Computed values

| formula | space group | system | functional | computed band gap E_g [eV] | experimental value |
|---|---|---|---|---|---|
| Al2As3Ga | P3m1 | uniaxial strain ε = +0.8% along [1-100] | HSE06@PBE | 1.83 | - |
| ordered Zr0.5Ti0.5Br1.5Cl1.5 | P31m | (0001)-plane biaxial strain: +0.5% | PBE+D3(BJ) | 0.00 | - |
| AlAsGa5P5 | Cm | - | HSE06@PBE | 1.22 | - |
| BrTl | Fm-3m | cell parameters taken from TlI | rSCAN | 2.87 | unstrained BrTl (CsCl type, Pm-3m): band gap = 2.68 eV |
| SeTaTe | - | sheet, ΔL/L_0 = +2.4% along the in-plane direction orthogonal to a shortest lattice vector, other dimensions clamped | DFT (r2SCAN) | 0.00 | - |
| AsF6Li | R-3 | +1.6% equibiaxial strain in (0001), other strain components zero | DFT (r2SCAN) | 6.50 | - |
| antiperovskite Cr3GaN | - | (001)-plane biaxial strain: -1% | SCAN | 0.00 | - |
| O2PbZn | P4mm | uniaxial strain ε = +1.2% along [110] | HSE06@PBE | 2.88 | - |
| ordered Zr0.5Ti0.5O2 | Cmmm | - | RPBE | 2.20 | Zr0.5Ti0.5O2 (alloy, Pbcn): band gap = 3.65 eV (diffuse reflectance at room temperature) |
| cubic CsPbBr3 | Pm-3m | - | DFT-LDA | 1.50 | - |
| cubic perovskite F3KNi | - | - | DFT (PBEsol) | 1.26 | band gap = 6.2 eV (cubic perovskite, approximate value) |
| ordered Ge0.5Si0.5O2 | I41md | uniaxial strain ε = +0.5% along [110] | revPBE+D3(BJ) | 2.93 | - |